Calculated properties

With r2SCAN+rVV10, we obtain for Ni₄PSe₄Y (C2/m) (remark: the magnetic order is undecided) a largest atomic magnetic moment of 0.17 μ_B, a magnetization of 0.02 T, an abs(P(EF)) of 10 % and a magnetic energy difference ΔE = E_other − EFM (lowest-energy other order) of 0.0 meV per magnetic atom.
With r²SCAN, we obtain for Cm₆NiSi₂ (P6̄2m) a largest atomic magnetic moment of 7.15 μ_B, a magnetization of 2.35 T, an abs(P(EF)) of 18 % and a magnetic energy difference ΔE = E_other − EFM (lowest-energy other order) of 9 meV per magnetic atom.
With r2SCAN+U, we obtain for SrMn3O4 (Pmmm) a largest atomic magnetic moment of 4.20 μ_B, a magnetization of 0.00 T and a magnetic energy difference ΔE = E_other − EFM (lowest-energy other order) of -95 meV per magnetic atom.
Calculations on NiPt₅Sb (P4/mmm) with r²SCAN yield a largest atomic magnetic moment of 1.21 μ_B, a magnetization of 0.00 T, an abs(P(EF)) of 0.00 % and a magnetic energy difference ΔE = E_other − EFM (lowest-energy other order) of -71 meV per magnetic atom.
With r²SCAN, we obtain for AcO₃Ti (Pm3̄m) a largest atomic magnetic moment of 0.33 μ_B, a magnetization of 0.00 T, an abs(P(EF)) of 0.00 % and a magnetic energy difference ΔE = E_other − EFM (lowest-energy other order) of -8 meV per magnetic atom.
Calculations on CMn₅P₂ (Pnma) with r2SCAN+rVV10 yield a largest atomic magnetic moment of 3.09 μ_B, a magnetization of 0.00 T, an abs(P(EF)) of 0.00 % and a magnetic energy difference ΔE = E_other − EFM (lowest-energy other order) of -25 meV per magnetic atom.
With r²SCAN, we obtain for BCoFe₃Lu (P6/mmm) a largest atomic magnetic moment of 2.46 μ_B, a magnetization of 0.00 T, an abs(P(EF)) of 0.00 % and a magnetic energy difference ΔE = E_other − EFM (lowest-energy other order) of -5 meV per magnetic atom.
With r²SCAN, we obtain for AlNi₂O₄ (Fd3̄m) (remark: the magnetic order is undecided) a largest atomic magnetic moment of 1.34 μ_B, a magnetization of 0.53 T, an abs(P(EF)) of 100 % and a magnetic energy difference ΔE = E_other − EFM (lowest-energy other order) of 3 meV per magnetic atom.
With BEEF-vdW, we obtain for B₂MoO₆Sc (C2/c) a largest atomic magnetic moment of 1.80 μ_B, a magnetization of 0.00 T and a magnetic energy difference ΔE = E_other − EFM (lowest-energy other order) of -20 meV per magnetic atom.
With r²SCAN, we obtain for AlCeCo₄ (Cmmm) (remark: the magnetic order is undecided) a largest atomic magnetic moment of 1.76 μ_B, a magnetization of 0.00 T and an abs(P(EF)) of 0.00 %. Experiment gives AlCeCo4 (alloy, P6/mmm) a saturation moment per atom of 0.3333 μB (4 K, magnetisation to 9 T).
Calculations on O₅Ru₂Zn (C2/c) with r²SCAN yield a largest atomic magnetic moment of 0.78 μ_B, a magnetization of 0.00 T, an abs(P(EF)) of 0.00 % and a magnetic energy difference ΔE = E_other − EFM (lowest-energy other order) of -22 meV per magnetic atom.
Calculations on FeInO₄Zn (P4/mmm) with r2SCAN+U yield a largest atomic magnetic moment of 3.71 μ_B, a magnetization of 0.00 T and a magnetic energy difference ΔE = E_other − EFM (lowest-energy other order) of -115 meV per magnetic atom.
With r²SCAN, we obtain for Th4Mn2Ni8Be3Si3As4N4 (I4/mmm) a largest atomic magnetic moment of 3.81 μ_B, a magnetization of 0.00 T, an abs(P(EF)) of 0.00 % and a magnetic energy difference ΔE = E_other − EFM (lowest-energy other order) of -514 meV per magnetic atom.
Calculations on CaNi3GeO8 (R-3m) with r²SCAN yield a largest atomic magnetic moment of 0.81 μ_B, a magnetization of 0.00 T, an abs(P(EF)) of 64 % and a magnetic energy difference ΔE = E_other − EFM (lowest-energy other order) of -4 meV per magnetic atom.
With r2SCAN+rVV10, we obtain for BiLaO₅Ru (P2₁/c) (remark: the magnetic order is undecided) a largest atomic magnetic moment of 1.08 μ_B, a magnetization of 0.22 T, an abs(P(EF)) of 100 % and a magnetic energy difference ΔE = E_other − EFM (lowest-energy other order) of 0.0 meV per magnetic atom.
Calculations on Ge₄Mn₃MoSm₂ (C222) with r²SCAN (remark: 4f moments left out) yield a largest atomic magnetic moment of 3.68 μ_B, a magnetization of 0.13 T, an abs(P(EF)) of 14 % and a magnetic energy difference ΔE = E_other − EFM (lowest-energy other order) of -46 meV per magnetic atom.